When a sheet of BiRhBr6 (space group C2) (1 layer) is calculated with HSE06+D3, the theoretical direct band gap is 2.854 eV.

When the (010) surface of In4NP2As (space group Cm) (8.0 Å film) is calculated with DFT-HSE06, the theoretical direct band gap is 1.480 eV.

We ran HLE17 on Mg3Sn5O8 (space group Cmm2) and found that its theoretical direct band gap is 1.984 eV.

We ran DFT-HSE06 on the (010) face of Cd2OS (space group Cm) (film thickness 9.7 Å) and found that its theoretical direct band gap is 1.988 eV.

When the (100) face of BaCaZnBi2 (space group Cmc21) (film thickness 9.5 Å) is calculated with DFT-HSE06, the theoretical direct band gap is 0.778 eV.

When the (0001) face of SnBr2 (tin dibromide) (space group P63/m) (film thickness 8.8 Å) is calculated with HSE12s, the theoretical direct band gap is 3.689 eV. Experimentally, bulk SnBr2 (Pnma) has a band gap of 3.4 eV (powder, 300 K, diffuse reflectance).

We ran HSEsol on the (100) face of Mg2CuInS4 (space group I-42m) (film thickness 8.4 Å) and found that its theoretical direct band gap is 2.407 eV.

We ran BEEF-vdW on the (100) surface of Na2InGaSe4 (space group I-4) (6.7 Å film) and found that its theoretical direct band gap is 1.396 eV.

We ran DFT (LDA) on the (001) face of K2Ag2GeS4 (space group Fddd) (film thickness 5.2 Å) and found that its theoretical direct band gap is 2.333 eV.

When the (001) face of Pb2PdCl6 (space group P21/c) (film thickness 4.0 Å) is calculated with r2SCAN+rVV10, the theoretical direct band gap is 1.959 eV.

When the (100) face of Cd4HgSSe4 (space group Imm2) (film thickness 4.3 Å) is calculated with HISS, the theoretical direct band gap is 2.803 eV.

We ran DFT-PBEsol on the (001) surface of SiSn (space group I213) (7.1 Å film, hydrogen-capped) (remark: doubtful: the gap is so narrow that the bands may be crossed or inverted) and found that its theoretical direct band gap is 0.249 eV.